Calculated properties

r2SCAN meta-GGA gives rhombohedral RuNiSi4 [R-3m] (P = 12 GPa) a calculated band-gap energy of 0.00 eV.
PW91 predicts that tetragonal PbCdF4 [P4/mmm] (under uniaxial strain of +3% in the [110] direction, other dimensions fixed) has an effective mass of electrons of 0.52 m_e.
DFT (PBEsol) predicts that monoclinic WVSn2S8 [C2/m] has a mean bond length between the W site and its 6 nearest neighbours of 2.392 angstrom.
PET-OMat-S+D3(BJ) (machine-learned potential) gives rhombohedral Sc2InAlN4 [R-3m] a stiffness matrix element C44 of 103.7 GPa, a VRH Poisson's ratio of 0.252, a polycrystalline longitudinal sound velocity of 8.119 km s⁻¹, a transverse elastic wave velocity in the polycrystal of 4.675 km s⁻¹ and an elastic Debye temperature θD of 698.3 K.
DFT (PBEsol) gives SrZrO3 [P63/mmc] an effective mass of electrons of 0.64 m_e.
MACE-MPA-0 (machine-learned potential) predicts that orthorhombic La4Se3S2O2 [Amm2] (P = 0.5 GPa) has a cell volume per atom of 24.7 Å³/atom.
MACE-MPA-0 (machine-learned potential) predicts that monoclinic Ge2COS [Cc] (+1.5% biaxial (001) strain at constant perpendicular cell length) has a strain energy of 2.398 meV/atom and an average in-plane stress (σxx + σyy)/2 (tensile > 0) of 1.356 GPa.
rVV10 gives CdSn5Se6 [Pmm2] a calculated band-gap energy of 0.00 eV.
GFN1-xTB (tight binding) gives monoclinic Ga4Al2P5Sb [Cm] a cell volume per atom of 22.8 Å³/atom.
PBEsol+D3 predicts that orthorhombic K3RbSeTe4 [Imm2] has an enthalpy of formation of -0.61 eV/atom.
DFT (PBE) predicts that tetragonal K2HF [P4/mmm] has a calculated minimum direct band gap of 4.110 eV.
GFN1-xTB (tight binding) gives cubic Sn3SiGe4 [P-43m] (biaxial ε∥ = +1.6%, (001) plane) a cell volume per atom of 27.0 Å³/atom.
DFT (PBE) gives Mo4GaTe8 [F-43m] a net spin moment of 0.07 μ_B/atom.
DFT (PBEsol) predicts that zinc blende aluminum phosphide [F-43m] (biaxial ε∥ = +1%, (001) plane) has a strain energy of 1.573 meV/atom and an average in-plane stress (σxx + σyy)/2 (tensile > 0) of 1.220 GPa.
DFT-LDA gives rhombohedral Hf2IrAgSn2 [R3m] (-1.6% [1-100] uniaxial strain) a hole effective mass (harmonic mean over directions) of 0.537 m_e, a strain energy of 2.999 meV/atom and a tension-positive uniaxial stress of -2.868 GPa.
PET-OMat-S (machine-learned potential) gives Sc2TaNbN4 [P3m1] (+2.4% biaxial strain in the (11-20) plane) a cell volume per atom of 11.4 Å³/atom.
BLYP predicts that Hf3SnO8 [Amm2] has an enthalpy of formation of -3.17 eV/atom.
PET-OMat-S (machine-learned potential) gives LaF3 [Pnma] (-1% uniaxial strain along [100]) a cell volume per atom of 14.6 Å³/atom. In the lab, unstrained LaF3 (P-3c1) shows a volume of 13.80 Å³/atom (diffraction).
DFT (PBE) predicts that cubic Tl3NbSe4 [I-43m] (biaxial ε∥ = -1%, (110) plane) has a density of 6.582 g/cm³, an average nearest-neighbor distance ⟨dNN⟩ of 2.737 angstrom, a minimum first-shell coordination distance d_min of Nb of 2.416 angstrom, a longest Nb bond length in the first coordination shell of 2.420 angstrom and an out-of-plane strain normal to (110) of 1.139 %.
RPBE predicts that alpha′-Ag3In [Pm-3m] (biaxial ε∥ = +1%, (110) plane) has a density of states within about 0.2 eV of the Fermi energy of 0.288 states/eV per atom and a mean carrier speed at the Fermi energy of 12.39 10⁵ m/s.
DFT (PBE) gives IrAgCd4Al2 [R3m] (at 20 GPa) a calculated band-gap energy of 0.00 eV.
r2SCAN+D3(BJ) gives monoclinic Mo4SSe7 [Pm] (biaxial ε∥ = +3%, (001) plane) a cell volume per atom of 21.1 Å³/atom.
DFT (PBE) predicts that Sn2SiGeO8 [Immm] (+2% biaxial strain in the (001) plane) has a unit cell dimension a of 6.189 angstrom, a b-axis length of 6.562 angstrom, a lattice constant c of 6.537 angstrom, a density of 5.831 g/cm³, an average nearest-neighbor distance ⟨dNN⟩ of 1.910 angstrom and a minimum first-shell coordination distance d_min of Ge of 1.894 angstrom.
DFT (PBEsol) predicts that orthorhombic SrPbTi2O6 [Pmm2] has a calculated minimum direct band gap of 2.188 eV.